Simulation summary

At the GGA-PBEsol level, tetragonal O₈SiSnZr₂ [I4̄m2] ((001) plane strained biaxially by +1%) shows a direction-averaged hole mass mh (harmonic mean) of 3.211 m_0.
At the HSE level, ilmenite-type MnO₃Sn [R3̄] ((0001) plane strained biaxially by -1.5%) shows a net spin moment of 0.0 Bohr magnetons per atom.
At the GGA-PBEsol level, trigonal AuCuSn₂ [P3m1] (uniaxially strained by +2% along [0001], zero transverse strain) shows a DOS near EF (about ±0.4 eV) of 0.337 states/eV per atom.
According to LDA, a two-dimensional (2D) nanosheet of MgO₃Sn₂ (uniaxial strain of +1% parallel to the shortest primitive vector) has an EA of 2.9 eV.
According to GGA-PBEsol, Hg5S4Se [Cm] has an average volume per atom of 26 Å³/atom.
According to GGA-PBEsol, Fe5Co3PtNi [Amm2] (-2% biaxial strain in the (001) plane) has a length of lattice vector a of 3.481 Å, a b lattice parameter of 3.551 Å, a lattice parameter c of 18.13 Å, a volumetric mass density of 10.52 g cm⁻³, a mean nearest-neighbor separation of 2.470 Å and a shortest bond length from Fe to its first coordination sphere of 2.452 Å.
According to GGA-PBEsol, tetragonal Al₂LaO₆Y [P4/mmm] (remark: without LO-TO splitting) has a maximum zone-center phonon frequency (no LO-TO splitting) of 795 cm^-1.
At the PBE+U level, GdIr4C4 [P42/n] shows a ΔEf of 0.3 eV per atom.
According to LDA, hexagonal ordered LaI₁.₅Br₁.₅ [P6̄] has a direction-averaged hole mass mh (harmonic mean) of 0.669 m_0.
At the GGA-PBE level, a sheet of GaS (+0.8% uniaxial strain in its plane, at right angles to a shortest lattice vector) shows an EA of 3.9 eV.
According to GGA-PBEsol, wurtzite HgTe [P63mc] (remark: doubtful) has an average volume per atom of 35 Å³/atom. Experimentally, HgTe (F-43m) has a volume of 33.70 Å³/atom (diffraction).
According to PW91, willemite-II Si3N4 [I-43d] has a ΔEf of -1.0 eV per atom. As measured, Si3N4 (P63) has a formation enthalpy of -828 kJ/mol (powder, 298.15 K, fluorine combustion calorimetry).
At the MACE-MPA-0 (machine-learned potential) level, trigonal AlGa₅N₅P [P3m1] shows an average volume per atom of 13 Å³/atom.
At the optB88-vdW level, tetragonal AgLaO₆V₂ [P4/mmm] (at p = 8 GPa) shows a DOS near EF (about ±0.2 eV) of 0.338 states/eV per atom and a maximum spin magnetic moment on a single atom of 0.593 μB.
At the PET-OMat-S (machine-learned potential) level, hexagonal Ga₂Lu₃Mn₃Si [P6̄] shows a C44 of 72.73 GPa.
According to BLYP, tetragonal AgF₂Na [P4/mmm] has a Voigt–Reuss–Hill shear modulus of 18.62 GPa, a Hill-averaged Young's modulus of 50.03 GPa, a C11 of 71.88 GPa, a C12 of 47.38 GPa and a C13 of 39.19 GPa.
According to r²SCAN, trigonal ordered Mg₀.₅Zn₀.₅O [P3m1] has an average volume per atom of 12 Å³/atom.
At the GGA-PBE level, a two-dimensional (2D) nanosheet of O₂PbSn (uniaxially strained in-plane by +0.5%, normal to a shortest lattice vector) shows an EA of 2.2 eV.
At the PBE+D3(BJ) level, rhombohedral HfSSe [R3m] (+1% uniaxial strain parallel to [11̄00]) shows an electron effective mass of 0.27 m_0.
According to GGA-PBEsol, monoclinic Fe₂Mn [C2/m] ((001) plane strained biaxially by +1.5%) (remark: doubtful) has an E_strain of 7.344 meV/atom.
At the PET-OMAD-S (machine-learned potential) level, trigonal Cd₂HgSe₃ [P3m1] shows an average volume per atom of 28 Å³/atom.
According to GGA-PBEsol, hexagonal AlC₂Ta₃ [P6₃/mmc] (uniaxially strained by +2% along [0001], zero transverse strain) has a DOS near EF (about ±0.4 eV) of 0.196 states/eV per atom, an E_strain of 5.674 meV/atom and a uniaxial stress (tension positive) of 7.477 GPa.
At the GGA-PBEsol level, hexagonal HfMoN₂ [P6̄m2] shows a length of lattice vector a of 2.929 Å, a lattice parameter c of 5.782 Å, a volumetric mass density of 11.69 g cm⁻³ and a mean nearest-neighbor separation of 2.189 Å.
At the GFN1-xTB (tight binding) level, trigonal Si₅Sn₇ [P3m1] (-1.2% uniaxial strain parallel to [112̄0]) shows an E_strain of 0.693 meV/atom and a uniaxial stress (tension positive) of -0.421 GPa.